Relaxed structures from a DFT study of Mo on Sb's site in Sb2S3 (Pnma)

They can include metastable forms and reference structures, such as a clean host or a free molecule. Learned potentials proposed many of the starting structures, and made any amorphous part.

A periodic cell (MoS72Sb47, charge +3), relaxed in r2SCAN+rVV10 with forces of up to 0.11 eV/Å left:
120
Lattice="0 11.4668 -11.2231 0 -11.4668 -11.2231 -11.522 0 -11.2231" pbc="T T T"
Sb -9.669 -1.16 -28.071
S -7.703 1.444 -27.002
S -7.694 -2.238 -26.425
Sb -9.597 2.569 -25.714
S -9.615 -5.196 -25.61
S -9.744 6.21 -25.46
S -9.634 0.529 -24.215
S -5.819 0.526 -24.24
Sb -9.636 -3.202 -24.026
Sb -5.838 -3.234 -23.978
S -11.428 -8.093 -23.599
S -11.514 3.476 -23.406
S -7.683 3.455 -23.429
S -11.516 -4.314 -22.786
S -7.743 -4.322 -22.744
S -7.782 7.233 -22.733
Sb -3.894 1.234 -22.556
Sb -7.702 1.139 -22.519
Sb -5.586 4.529 -21.81
S -10.514 10.736 -21.807
Sb -9.544 -6.859 -21.652
Sb -9.444 4.601 -21.678
S -9.621 -1.428 -21.42
S -5.875 -1.44 -21.367
S -2.314 -1.444 -21.351
S -1.642 1.958 -21.041
S -9.728 -9.211 -20.898
S -5.605 2.197 -20.859
S -9.574 2.345 -20.64
Sb -0.229 -2.21 -20.255
Sb -11.519 -2.56 -20.143
Sb -4.063 -2.636 -20.061
Sb -7.773 -2.526 -20.122
S -3.642 5.005 -20.031
S -7.502 5.161 -19.977
S -7.767 -6.276 -19.912
S -3.819 -6.26 -19.85
S -11.493 5.265 -19.866
Sb -7.534 8.98 -19.927
S -7.827 11.085 -18.688
S -11.488 -0.544 -18.599
Sb -11.418 3.127 -18.595
S -7.755 -0.562 -18.528
S -4.002 -0.604 -18.511
S -0.179 -0.404 -18.519
Sb -7.756 -8.315 -18.39
Sb -7.579 3.153 -18.434
Sb -0.016 3.135 -18.25
Sb -3.762 3.035 -18.209
S -5.915 8.148 -18.142
S -9.666 8.054 -17.871
S -1.994 -3.446 -17.831
S -9.65 -3.504 -17.72
S -5.908 -3.507 -17.69
S -5.837 -7.26 -17.177
S -9.47 4.242 -17.216
S -5.63 4.295 -17.206
S -1.914 -7.304 -17.102
S -9.669 -7.166 -17.098
S -1.916 4.308 -17.079
Sb -5.792 10.352 -16.926
Sb -9.665 -1.206 -16.809
Sb -5.822 -1.224 -16.758
Sb -2.011 -1.197 -16.785
Sb -0.115 -4.546 -16.163
Sb -7.862 6.941 -16.131
Sb -7.749 -4.632 -15.955
Sb -3.938 -4.61 -16.037
Sb -3.895 6.862 -15.946
S -11.447 1.404 -15.833
S -7.636 1.467 -15.759
S -3.814 1.487 -15.758
S -3.817 -10.08 -15.735
S -0.02 1.485 -15.736
S -4.01 9.232 -15.251
S -0.035 -2.301 -15.123
S -3.911 -2.355 -15.033
Sb -1.851 -8.734 -14.936
S -7.776 -2.391 -14.908
Sb -5.755 -8.889 -14.572
Sb -9.558 2.625 -14.638
Sb -5.744 2.562 -14.429
Sb -1.904 2.595 -14.431
S -1.931 -5.226 -14.349
S -5.834 6.254 -14.321
S -2.095 6.277 -14.278
S -5.786 -5.297 -14.244
S -5.738 0.518 -12.976
S -1.936 0.546 -12.96
S -9.635 0.677 -13.004
S -1.597 -10.954 -12.869
Sb -9.7 -3.176 -12.88
Sb -5.819 -3.241 -12.755
Sb -1.942 -3.219 -12.803
Sb -2.051 8.293 -12.695
S -3.79 -8.01 -12.353
S -7.632 3.474 -12.185
S -3.855 3.447 -12.149
Mo -0.057 -10.172 -11.52
S -3.797 -4.34 -11.504
S -3.972 7.138 -11.451
S -0.181 7.231 -11.493
Sb -3.91 1.143 -11.243
Sb -7.82 1.207 -11.203
Sb -0.028 1.203 -11.221
Sb -5.71 4.542 -10.46
Sb -1.795 -7.057 -10.422
Sb -1.834 4.612 -10.376
S -1.849 -1.438 -10.2
S -5.689 -1.5 -10.147
S -5.78 2.299 -9.392
S -1.882 2.333 -9.38
Sb -3.753 -2.576 -8.949
S -0.021 -6.343 -8.695
S -3.793 -0.513 -7.436
Sb -3.918 3.101 -7.312
S -1.915 -3.446 -6.626
Sb -1.968 -1.176 -5.689
Sb -0.053 -4.527 -4.86
S -0.092 -2.313 -3.783

A periodic cell (MoS72Sb47, charge +1, atomic moments summing to 1.7 μB), relaxed in r2SCAN+rVV10:
120
Lattice="0 11.4668 -11.2231 0 -11.4668 -11.2231 -11.522 0 -11.2231" pbc="T T T"
Sb -11.502 3.19 -29.598
Sb -9.716 -1.153 -28.036
S -11.513 1.468 -26.991
S -7.68 1.466 -27.014
S -7.702 -2.252 -26.394
Sb -9.585 2.548 -25.713
S -9.627 -5.189 -25.583
S -9.73 6.232 -25.503
S -9.595 0.526 -24.212
S -5.764 0.479 -24.235
Sb -9.643 -3.176 -24.021
Sb -5.832 -3.225 -23.998
S -11.422 -8.028 -23.537
S -7.646 3.442 -23.463
S -11.494 3.467 -23.434
S -7.738 -4.31 -22.756
S -7.817 7.272 -22.746
Mo -11.403 -10.214 -22.604
Sb -11.479 1.201 -22.458
Sb -7.597 1.169 -22.49
Sb -3.69 1.155 -22.465
S -10.435 10.611 -21.799
Sb -9.521 -6.903 -21.72
Sb -5.615 4.53 -21.723
Sb -9.504 4.588 -21.688
S -5.875 -1.455 -21.364
S -9.632 -1.431 -21.412
S -2.245 -1.446 -21.357
S -1.657 2.107 -20.981
S -9.698 -9.243 -20.917
S -9.556 2.336 -20.683
S -5.673 2.26 -20.744
Sb -0.183 -2.264 -20.214
Sb -4.036 -2.621 -20.076
Sb -7.776 -2.548 -20.125
S -11.498 -6.313 -20.001
S -7.72 -6.3 -19.951
S -3.691 5.097 -20.014
S -7.571 5.229 -19.972
S -3.811 -6.258 -19.896
S -11.492 5.264 -19.925
Sb -7.567 8.986 -19.911
S -7.85 11.084 -18.656
S -7.758 -0.557 -18.56
S -3.972 -0.59 -18.539
S -0.159 -0.427 -18.519
Sb -11.467 3.212 -18.464
Sb -7.615 3.194 -18.474
Sb -7.691 -8.297 -18.367
Sb -3.781 3.141 -18.399
S -5.945 8.153 -18.124
S -9.667 -3.474 -17.758
S -2.008 -3.451 -17.801
S -9.685 8.05 -17.828
S -5.886 -3.486 -17.734
S -5.787 -7.209 -17.164
S -9.516 4.313 -17.208
S -5.659 4.268 -17.204
S -1.893 4.301 -17.151
S -9.625 -7.155 -17.138
S -1.891 -7.234 -17.099
Sb -5.828 10.361 -16.905
Sb -9.695 -1.179 -16.815
Sb -5.86 -1.2 -16.796
Sb -2.048 -1.187 -16.78
Sb -0.149 -4.552 -16.123
Sb -7.878 6.929 -16.116
Sb -7.759 -4.611 -15.978
Sb -3.953 -4.597 -16.028
Sb -3.904 6.847 -15.961
S -3.793 1.435 -15.788
S -11.422 1.453 -15.825
S -7.627 1.454 -15.801
S -3.778 -10.07 -15.72
S -4.011 9.215 -15.252
S -0.055 -2.3 -15.088
S -7.78 -2.343 -14.985
S -3.923 -2.334 -15.038
Sb -1.818 -8.955 -14.575
Sb -9.523 2.623 -14.584
Sb -5.726 -8.954 -14.472
Sb -5.714 2.526 -14.517
Sb -1.899 2.543 -14.494
S -1.968 -5.224 -14.316
S -5.823 6.244 -14.316
S -2.079 6.29 -14.308
S -5.825 -5.255 -14.246
S -5.711 0.513 -12.994
S -1.891 0.533 -12.973
S -9.604 0.642 -13.017
S -1.657 -10.918 -12.878
Sb -9.715 -3.152 -12.898
Sb -5.849 -3.193 -12.755
Sb -1.976 -3.192 -12.802
Sb -2.036 8.31 -12.719
S -3.779 -8.068 -12.297
S -7.604 3.446 -12.234
S -3.826 3.439 -12.191
S -0.011 -4.287 -11.559
S -3.863 -4.296 -11.513
S -3.939 7.154 -11.481
S -0.149 7.231 -11.54
Sb -7.696 1.165 -11.281
Sb -3.819 1.171 -11.221
Sb -1.778 -6.979 -10.599
Sb -5.711 4.53 -10.469
Sb -1.856 4.583 -10.426
S -1.881 -1.434 -10.191
S -5.733 -1.485 -10.129
S -5.751 2.28 -9.451
S -1.891 2.319 -9.428
Sb -3.785 -2.563 -8.939
Sb -0.013 -2.548 -8.903
S -3.835 -0.501 -7.431
S -0.002 -0.514 -7.389
Sb -3.823 3.173 -7.217
S -1.941 -3.431 -6.638
Sb -1.994 -1.15 -5.696
Sb -0.057 -4.523 -4.906
S -0.101 -2.298 -3.838

A periodic cell (MoS72Sb47, charge -3, atomic moments summing to 1.7 μB), relaxed in r2SCAN+rVV10:
120
Lattice="0 11.4668 -11.2231 0 -11.4668 -11.2231 -11.522 0 -11.2231" pbc="T T T"
S -11.317 -0.511 -29.785
Sb -9.562 -1.112 -28.021
S -7.717 1.46 -27.006
S -7.628 -2.383 -26.072
Sb -9.619 2.51 -25.711
S -9.661 -5.23 -25.451
S -9.616 6.238 -25.535
S -5.766 0.448 -24.235
S -9.642 0.489 -24.211
Sb -9.634 -3.169 -24.031
Sb -5.759 -3.19 -24.017
S -11.401 -7.818 -23.514
S -7.664 3.383 -23.5
S -7.718 -4.252 -22.729
S -11.452 7.201 -22.711
S -7.763 7.279 -22.714
Mo -11.253 -10.039 -22.563
Sb -3.545 1.113 -22.49
Sb -7.56 1.151 -22.453
S -10.521 10.571 -22.096
Sb -9.55 -6.799 -21.815
Sb -9.573 4.548 -21.682
Sb -5.636 4.503 -21.738
S -2.171 -1.407 -21.478
S -5.86 -1.446 -21.387
S -9.69 -1.445 -21.345
S -1.626 2.176 -21.013
S -5.721 2.249 -20.746
S -9.581 2.302 -20.69
S -9.875 -8.991 -20.616
Sb -3.897 -2.591 -20.262
Sb -10.951 9.072 -20.212
Sb -7.761 -2.558 -20.126
S -3.779 5.115 -20.026
S -7.639 5.23 -19.988
S -11.49 5.271 -19.97
S -7.67 -6.271 -19.935
S -3.859 -6.248 -19.933
Sb -7.913 8.739 -19.865
S -3.833 -0.564 -18.622
S -7.703 -0.517 -18.627
S -7.718 10.864 -18.553
Sb -7.644 3.209 -18.492
Sb -0.002 3.278 -18.508
Sb -7.678 -8.279 -18.403
Sb -3.808 3.232 -18.317
S -9.65 -3.419 -17.855
S -1.89 -3.494 -17.813
S -5.808 -3.444 -17.819
S -9.492 7.989 -17.624
S -5.767 7.953 -17.64
S -9.635 -7.155 -17.208
S -1.919 -7.156 -17.189
S -9.546 4.316 -17.215
S -5.741 4.322 -17.177
S -5.782 -7.208 -17.15
S -2.025 4.389 -17.06
Sb -1.96 -1.238 -16.852
Sb -5.769 -1.137 -16.93
Sb -9.623 -1.19 -16.815
Sb -5.698 10.223 -16.722
Sb -7.686 -4.547 -16.062
Sb -3.873 -4.53 -16.124
Sb -0.091 -4.589 -15.987
S -11.514 1.549 -15.904
Sb -7.653 6.86 -15.943
Sb -3.787 6.863 -15.907
S -7.643 1.459 -15.834
S -3.833 1.462 -15.8
S -0.023 1.46 -15.784
S -3.766 -10.044 -15.687
S -3.845 -2.247 -15.155
S -11.513 -2.266 -15.084
S -7.727 -2.258 -15.116
S -0.041 -2.319 -15.02
S -3.842 9.195 -14.976
Sb -9.561 2.678 -14.726
Sb -1.873 -8.866 -14.534
Sb -5.735 2.462 -14.451
Sb -1.913 2.538 -14.497
Sb -5.744 -8.969 -14.429
S -2.004 -5.193 -14.289
S -5.798 -5.116 -14.31
S -5.686 6.18 -14.159
S -1.871 6.342 -14.201
S -9.807 0.588 -13.323
S -5.754 0.465 -13.004
S -1.944 0.505 -12.982
S -1.588 -10.82 -12.895
Sb -9.657 -3.157 -12.892
Sb -1.982 -3.136 -12.784
Sb -5.834 -3.1 -12.667
Sb -1.886 8.468 -12.492
S -3.81 -8.059 -12.314
S -3.879 3.393 -12.205
S -0.021 3.421 -12.219
S -7.804 3.4 -12.117
S -3.908 -4.278 -11.516
S -0.111 -4.216 -11.498
S -3.765 7.169 -11.448
Sb -8.451 1 -11.296
Sb -0.027 1.142 -11.287
Sb -4.047 1.103 -11.25
Sb -1.763 -6.884 -10.62
Sb -5.824 4.483 -10.468
Sb -1.953 4.55 -10.439
S -5.848 -1.473 -10.133
S -2.03 -1.448 -10.13
S -5.767 2.276 -9.405
S -1.922 2.323 -9.395
Sb -3.977 -2.57 -8.95
Sb -0.089 -2.549 -8.861
S -0.135 -6.149 -8.74
S -0.087 -0.51 -7.372
S -3.92 -0.574 -7.316
Sb -3.862 3.168 -7.284
Sb -0.024 3.222 -7.263
S -1.964 -3.459 -6.534
Sb -1.936 -1.175 -5.617
Sb -0.079 -4.57 -4.784

A periodic cell (MoS72Sb47, charge -2, atomic moments summing to 2.5 μB), relaxed in r2SCAN+rVV10:
120
Lattice="0 11.4668 -11.2231 0 -11.4668 -11.2231 -11.522 0 -11.2231" pbc="T T T"
S -11.364 -0.548 -29.747
Sb -11.506 3.221 -29.606
Sb -9.588 -1.144 -27.996
S -11.518 1.465 -26.979
S -7.72 1.465 -26.993
S -7.645 -2.387 -26.061
Sb -9.605 2.528 -25.675
S -9.639 6.281 -25.485
S -9.658 -5.234 -25.415
S -9.618 0.506 -24.172
S -5.788 0.465 -24.215
Sb -9.641 -3.171 -23.992
Sb -5.776 -3.19 -23.982
S -11.5 -7.88 -23.57
S -7.662 3.41 -23.434
S -7.705 -4.246 -22.692
S -11.474 7.21 -22.687
S -7.795 7.303 -22.676
Mo -11.407 -10.124 -22.596
Sb -7.579 1.15 -22.443
Sb -3.602 1.075 -22.444
Sb -11.51 1.165 -22.422
S -10.416 10.607 -22.022
Sb -9.616 -6.854 -21.818
Sb -5.648 4.523 -21.685
Sb -9.57 4.564 -21.645
S -2.172 -1.397 -21.453
S -9.68 -1.435 -21.312
S -5.854 -1.425 -21.35
S -9.719 -9.194 -20.955
S -1.68 2.151 -20.975
S -5.724 2.275 -20.672
S -9.589 2.311 -20.641
Sb -3.898 -2.568 -20.217
Sb -11.004 9.06 -20.243
Sb -7.755 -2.528 -20.073
S -7.741 -6.31 -19.961
S -3.742 5.122 -19.988
S -3.86 -6.255 -19.898
S -7.636 5.227 -19.938
S -11.514 5.252 -19.921
Sb -7.937 8.719 -19.889
S -3.829 -0.555 -18.576
S -7.698 -0.489 -18.575
Sb -7.64 3.188 -18.458
S -7.755 10.842 -18.542
Sb -7.712 -8.281 -18.368
Sb -3.786 3.184 -18.376
S -1.908 -3.508 -17.765
S -9.657 -3.385 -17.822
S -5.813 -3.427 -17.763
S -5.78 7.946 -17.634
S -9.528 7.962 -17.593
S -5.821 -7.187 -17.15
S -9.569 4.323 -17.197
S -5.679 4.287 -17.176
S -1.947 -7.176 -17.142
S -9.629 -7.132 -17.143
S -1.875 4.338 -17.147
Sb -5.773 -1.132 -16.853
Sb -9.639 -1.153 -16.795
Sb -1.952 -1.234 -16.84
Sb -5.745 10.229 -16.733
Sb -3.898 -4.516 -16.069
Sb -0.11 -4.593 -15.955
Sb -7.721 -4.515 -16.007
Sb -7.704 6.857 -15.922
Sb -3.851 6.888 -15.918
S -11.493 1.533 -15.788
S -7.654 1.511 -15.788
S -3.8 1.466 -15.771
S -3.829 -10.039 -15.709
S -7.739 -2.227 -15.065
S -3.862 -2.248 -15.088
S -0.046 -2.333 -14.975
S -3.854 9.193 -14.985
Sb -9.564 2.719 -14.618
Sb -1.91 -8.89 -14.494
Sb -5.725 2.557 -14.494
Sb -5.764 -8.966 -14.439
Sb -1.901 2.535 -14.447
S -5.836 -5.125 -14.265
S -2.022 -5.212 -14.245
S -1.897 6.332 -14.189
S -5.69 6.193 -14.149
S -9.646 0.729 -13.074
S -5.749 0.526 -13.008
S -1.717 -10.898 -12.919
S -1.917 0.519 -12.946
Sb -1.985 -3.156 -12.756
Sb -9.684 -3.09 -12.833
Sb -5.845 -3.108 -12.651
Sb -1.921 8.432 -12.5
S -3.823 -8.071 -12.257
S -3.844 3.427 -12.196
S -0.004 3.43 -12.176
S -7.642 3.473 -12.243
S -3.923 -4.273 -11.478
S -0.101 -4.23 -11.462
S -3.795 7.166 -11.411
Sb -7.813 1.158 -11.303
Sb -3.927 1.158 -11.204
Sb -1.82 -6.943 -10.652
Sb -5.8 4.551 -10.459
Sb -1.935 4.574 -10.415
S -5.894 -1.462 -10.108
S -2.037 -1.433 -10.101
S -5.798 2.288 -9.47
S -1.939 2.31 -9.414
Sb -3.997 -2.537 -8.917
S 0 -6.3 -8.795
Sb -0.091 -2.531 -8.825
S -3.952 -0.547 -7.304
S -0.087 -0.49 -7.341
Sb -3.858 3.184 -7.206
Sb -0.001 3.213 -7.202
S -1.976 -3.433 -6.529
Sb -1.971 -1.163 -5.588
Sb -0.089 -4.543 -4.722
S -0.025 -2.229 -3.826

A periodic cell (MoS72Sb47, atomic moments summing to 2.5 μB), relaxed in r2SCAN+rVV10:
120
Lattice="0 11.4668 -11.2231 0 -11.4668 -11.2231 -11.522 0 -11.2231" pbc="T T T"
Sb -11.518 3.209 -29.621
Sb -9.767 -1.154 -28.047
S -7.704 1.458 -27.009
S -7.729 -2.251 -26.394
Sb -9.606 2.54 -25.71
S -9.639 -5.187 -25.574
S -9.765 6.263 -25.495
S -9.618 0.522 -24.206
S -5.775 0.481 -24.214
Sb -9.66 -3.17 -24.023
Sb -5.856 -3.217 -24.016
S -11.48 -7.984 -23.526
S -7.672 3.435 -23.457
S -7.747 -4.302 -22.762
S -7.874 7.291 -22.727
Mo -11.367 -10.195 -22.505
Sb -3.65 1.138 -22.46
Sb -11.489 1.194 -22.457
Sb -7.598 1.174 -22.471
Sb -9.597 -6.897 -21.788
Sb -5.66 4.542 -21.681
Sb -9.542 4.577 -21.69
S -10.355 10.479 -21.716
S -2.244 -1.454 -21.371
S -9.642 -1.432 -21.399
S -5.887 -1.449 -21.351
S -9.689 -9.22 -20.893
S -1.685 2.141 -20.939
S -9.587 2.331 -20.675
S -5.726 2.277 -20.706
Sb -0.196 -2.364 -20.256
Sb -4.044 -2.611 -20.079
Sb -7.787 -2.546 -20.114
S -11.521 -6.295 -20.009
S -7.734 -6.282 -19.961
S -3.745 5.113 -19.993
S -7.625 5.237 -19.952
S -3.849 -6.241 -19.907
S -11.513 5.259 -19.936
Sb -7.623 9.02 -19.937
S -7.878 11.103 -18.644
S -7.77 -0.559 -18.545
S -3.983 -0.589 -18.535
S -0.203 -0.494 -18.536
Sb -7.66 3.195 -18.465
Sb -7.699 -8.256 -18.392
Sb -11.515 3.229 -18.438
Sb -3.811 3.156 -18.4
S -5.984 8.177 -18.135
S -9.688 -3.459 -17.752
S -2.058 -3.479 -17.75
S -9.716 8.046 -17.828
S -5.895 -3.488 -17.724
S -9.566 4.315 -17.183
S -5.704 4.255 -17.184
S -1.912 4.307 -17.159
S -5.8 -7.196 -17.145
S -1.925 -7.183 -17.132
S -9.643 -7.14 -17.145
Sb -5.867 10.382 -16.912
Sb -9.726 -1.164 -16.803
Sb -5.886 -1.211 -16.772
Sb -2.068 -1.187 -16.793
Sb -0.181 -4.564 -16.106
Sb -7.902 6.935 -16.121
Sb -3.976 -4.59 -16.019
Sb -3.922 6.858 -15.988
Sb -7.789 -4.61 -15.943
S -7.67 1.448 -15.782
S -3.823 1.439 -15.779
S -11.479 1.459 -15.786
S -0.012 1.465 -15.774
S -3.814 -10.074 -15.717
S -4.027 9.218 -15.256
S -0.077 -2.305 -15.079
S -7.798 -2.327 -14.979
S -3.96 -2.34 -15
Sb -9.574 2.602 -14.557
Sb -5.751 -8.972 -14.482
Sb -1.871 -8.971 -14.461
Sb -5.75 2.528 -14.508
Sb -1.925 2.539 -14.49
S -1.99 -5.226 -14.296
S -5.837 6.253 -14.331
S -2.106 6.294 -14.324
S -5.878 -5.255 -14.217
S -5.741 0.511 -12.995
S -1.912 0.53 -12.969
S -9.629 0.626 -12.977
S -1.692 -10.949 -12.858
Sb -5.888 -3.184 -12.758
Sb -2.007 -3.188 -12.793
Sb -9.768 -3.106 -12.829
Sb -2.077 8.315 -12.733
S -3.808 -8.072 -12.265
S -7.64 3.439 -12.234
S -3.846 3.44 -12.205
S 0.001 3.461 -12.209
S -0.027 -4.274 -11.552
S -0.191 7.199 -11.561
S -3.897 -4.283 -11.511
S -3.966 7.158 -11.491
Sb -7.716 1.157 -11.273
Sb -3.849 1.185 -11.219
Sb -1.799 -6.967 -10.625
Sb -5.763 4.545 -10.443
Sb -1.896 4.576 -10.427
S -1.905 -1.427 -10.18
S -5.768 -1.466 -10.13
S -5.771 2.29 -9.445
S -1.925 2.314 -9.433
Sb -3.82 -2.545 -8.922
Sb -0.038 -2.541 -8.891
S -3.869 -0.481 -7.43
S -0.021 -0.504 -7.381
Sb -3.84 3.197 -7.208
S -1.971 -3.411 -6.653
Sb -2.028 -1.142 -5.679
Sb -0.062 -4.515 -4.896
S -0.139 -2.28 -3.849

A periodic cell (MoS36Sb23, charge +3), relaxed in r2SCAN+rVV10 with forces of up to 0.21 eV/Å left:
60
Lattice="0 0 -11.2231 0 -11.4668 0 -11.522 0 0" pbc="T T T"
Sb -5.787 -6.905 -10.584
Sb -9.561 -6.756 -10.357
Sb -2.025 -6.766 -10.393
S -9.611 -1.383 -10.194
S -5.778 -1.405 -10.224
S -1.938 -1.402 -10.186
S -9.841 -9.234 -9.802
S -1.657 -9.221 -9.772
S -5.792 -9.21 -9.554
Sb -7.691 -2.501 -8.957
Sb 0 -2.518 -8.964
Sb -3.842 -2.516 -8.948
S -3.795 -6.361 -8.671
S -7.76 -6.339 -8.675
S -11.518 -6.239 -8.634
S -11.515 -0.548 -7.36
S -7.671 -0.537 -7.362
S -3.852 -0.544 -7.363
Sb -11.509 -8.359 -7.258
Sb -7.663 -8.422 -7.154
Sb -3.852 -8.449 -7.153
S -9.572 -3.481 -6.609
S -5.753 -3.479 -6.591
S -1.926 -3.481 -6.625
S -5.75 -7.25 -6.04
S -9.59 -7.276 -5.882
S -1.905 -7.305 -5.899
Sb -9.607 -1.222 -5.653
Sb -5.757 -1.22 -5.618
Sb -1.923 -1.23 -5.643
Sb -7.667 -4.554 -4.866
Sb -3.816 -4.556 -4.876
Sb -11.503 -4.556 -4.839
S -0.005 -10.082 -4.629
S -3.844 -10.019 -4.553
S -7.683 -10.005 -4.509
S -11.518 -2.304 -3.858
S -7.639 -2.336 -3.81
S -3.85 -2.326 -3.842
Sb -9.635 -8.797 -3.559
Sb -1.904 -8.825 -3.565
Sb -5.762 -8.852 -3.202
S -5.733 -5.296 -3.113
S -9.593 -5.206 -3.101
S -1.897 -5.213 -3.101
S -5.732 -10.905 -1.741
S -9.874 -10.698 -1.615
S -1.686 -10.699 -1.591
Sb -5.74 -3.306 -1.612
Sb -9.576 -3.191 -1.577
Sb -1.898 -3.205 -1.564
S -0.007 -7.763 -1.346
S -7.649 -7.936 -1.021
S -3.865 -7.944 -0.979
Mo -11.519 -9.666 -0.348
S -3.758 -4.36 -0.262
S -11.485 -4.266 -0.275
S -7.686 -4.338 -0.279
Sb -7.675 -10.214 -0.028
Sb -3.821 -10.231 0.001

A periodic cell (MoS72Sb47, charge +3), relaxed in r2SCAN+rVV10:
120
Lattice="0 11.4668 -11.2231 0 -11.4668 -11.2231 -11.522 0 -11.2231" pbc="T T T"
Sb -11.512 3.146 -29.458
Sb -9.602 -1.187 -28.077
S -11.519 1.484 -26.96
S -7.712 1.484 -26.985
S -7.663 -2.308 -26.311
Sb -9.618 2.589 -25.667
S -9.596 -5.209 -25.575
S -9.616 6.269 -25.518
S -9.59 0.531 -24.195
S -5.764 0.541 -24.207
Sb -9.602 -3.188 -24.041
Sb -5.762 -3.235 -24.034
S -11.521 -7.794 -23.887
S -7.673 3.453 -23.369
Mo -11.519 -9.694 -22.898
S -7.699 -4.31 -22.753
S -7.705 7.168 -22.732
Sb -7.603 1.128 -22.481
Sb -11.519 1.153 -22.481
Sb -3.75 1.278 -22.457
Sb -5.715 4.55 -21.759
Sb -9.593 -6.777 -21.595
Sb -9.585 4.591 -21.615
S -9.596 -1.447 -21.416
S -5.75 -1.42 -21.421
S -1.925 -1.396 -21.399
S -9.6 10.072 -21.403
S -9.876 -9.246 -21.068
S -1.646 2.22 -21.057
S -5.662 2.276 -20.726
S -9.613 2.324 -20.586
Sb -3.828 -2.519 -20.16
Sb -7.696 8.949 -20.163
Sb -11.52 8.972 -20.161
Sb -7.668 -2.523 -20.141
S -11.519 -6.292 -19.885
S -7.793 -6.335 -19.931
S -3.887 -6.289 -19.894
S -3.73 5.133 -19.925
S -7.654 5.186 -19.885
S -7.677 -0.509 -18.62
S -3.842 -0.521 -18.594
S -0.001 -0.512 -18.576
S -7.69 10.945 -18.595
Sb -7.567 3.114 -18.507
Sb -7.769 -8.371 -18.259
Sb -3.745 3.09 -18.256
S -9.601 -3.445 -17.858
S -1.933 -3.452 -17.837
S -5.779 -3.446 -17.837
S -9.595 8.012 -17.833
S -5.752 8.019 -17.835
S -5.875 -7.203 -17.191
S -5.643 4.255 -17.195
S -2.014 -7.32 -17.139
S -9.64 -7.147 -17.07
S -9.529 4.148 -17.143
S -1.866 4.317 -17.076
Sb -9.601 -1.191 -16.89
Sb -5.763 -1.185 -16.862
Sb -1.924 -1.188 -16.851
Sb -5.764 10.28 -16.86
Sb -3.846 -4.553 -16.094
Sb -0.004 -4.561 -16.097
Sb -7.69 -4.541 -16.068
Sb -7.682 6.912 -16.097
Sb -3.841 6.927 -16.066
S -3.809 1.483 -15.763
S -3.885 -10.07 -15.75
S -7.654 1.4 -15.742
S -7.689 -2.284 -15.08
S -3.866 -2.304 -15.09
S -0.006 -2.318 -15.087
S -3.841 9.186 -15.081
Sb -1.932 -8.774 -14.925
Sb -9.613 2.704 -14.943
Sb -5.775 -8.887 -14.485
Sb -5.761 2.586 -14.486
Sb -1.91 2.589 -14.458
S -1.936 -5.212 -14.35
S -5.779 -5.242 -14.329
S -5.746 6.222 -14.327
S -1.909 6.273 -14.294
S -5.757 0.535 -12.996
S -1.927 0.534 -12.977
S -1.677 -10.717 -12.854
S -9.875 0.738 -12.857
Sb -9.614 -3.182 -12.773
Sb -5.782 -3.235 -12.81
Sb -1.94 -3.193 -12.817
Sb -1.923 8.287 -12.768
S -7.668 3.525 -12.275
S -3.862 -7.941 -12.246
S -3.852 3.444 -12.159
S 0.001 3.447 -12.162
S -3.838 -4.308 -11.526
S -0.006 -4.263 -11.549
S -3.829 7.172 -11.506
S -0.003 7.198 -11.488
Sb -3.917 1.119 -11.273
Sb -7.76 1.286 -11.249
Sb -5.82 4.537 -10.561
Sb -1.948 -6.787 -10.382
Sb -1.951 4.596 -10.386
S -5.782 -1.422 -10.199
S -1.933 -1.447 -10.196
S -5.883 2.26 -9.53
S -1.914 2.322 -9.37
Sb -3.854 -2.522 -8.919
Sb -0.001 -2.543 -8.942
S -0.01 5.224 -8.611
S -3.855 -0.508 -7.396
S -0.004 -0.521 -7.417
Sb -0.003 3.032 -7.43
Sb -3.952 3.116 -7.272
S -1.928 -3.444 -6.636
Sb -1.923 -1.189 -5.67
Sb -0.004 -4.534 -4.798
S -0.012 1.365 -4.644
S -0.004 -2.257 -3.867

A periodic cell (MoS36Sb23, charge +3), relaxed in r2SCAN+rVV10 with forces of up to 0.17 eV/Å left:
60
Lattice="0 0 -11.2231 0 -11.4668 0 -11.522 0 0" pbc="T T T"
Sb -3.855 -10.314 -11.216
Sb -5.979 -6.982 -10.528
S -1.093 -0.721 -10.531
Sb -9.84 -7.04 -10.414
Sb -2.118 -6.876 -10.423
S -5.727 -1.553 -10.061
S -9.337 -1.475 -10.123
S -9.982 -9.483 -9.726
S -1.901 -9.223 -9.637
S -5.936 -9.292 -9.528
Sb -7.596 -2.703 -8.851
Sb -11.358 -2.258 -8.924
S -7.971 -6.452 -8.746
S -3.967 -6.367 -8.712
S -0.097 -6.311 -8.66
Sb -3.892 -2.538 -8.618
S -3.664 -0.454 -7.352
S -7.582 -0.606 -7.338
S -11.427 -0.42 -7.254
Sb -3.947 -8.379 -7.15
Sb -7.812 -8.443 -7.117
Sb -0.139 -8.351 -7.137
S -5.463 -3.385 -6.777
S -9.608 -3.433 -6.683
S -1.811 -3.469 -6.512
S -5.911 -7.258 -6.009
S -2.034 -7.212 -5.936
S -9.704 -7.297 -5.801
Sb -9.457 -1.205 -5.613
Sb -5.668 -1.16 -5.617
Sb -1.788 -1.202 -5.489
Sb -11.381 -4.527 -4.914
Sb -3.638 -4.581 -4.802
Sb -7.579 -4.665 -4.662
S -7.844 -10.065 -4.467
S -3.96 -10.01 -4.517
S -0.176 -10.032 -4.542
S -7.5 -2.316 -3.968
S -11.407 -2.315 -3.815
S -3.762 -2.34 -3.776
Sb -9.793 -8.893 -3.384
Sb -2.08 -8.831 -3.312
Sb -5.897 -8.934 -3.21
S -9.458 -5.215 -3.057
S -1.793 -5.225 -3.084
S -5.69 -5.272 -3.028
S -5.85 -10.983 -1.725
S -1.953 -10.81 -1.743
S -9.978 -10.927 -1.589
Sb -1.8 -3.184 -1.632
Sb -5.662 -3.251 -1.481
Sb -9.475 -3.209 -1.436
S -0.2 -8.097 -1.07
S -7.804 -8.036 -1.013
S -3.981 -8.031 -0.974
S -11.393 -4.284 -0.274
S -3.7 -4.241 -0.283
Mo -0.088 -10.201 -0.152
S -7.598 -4.397 -0.198
Sb -7.718 -10.292 -0.01
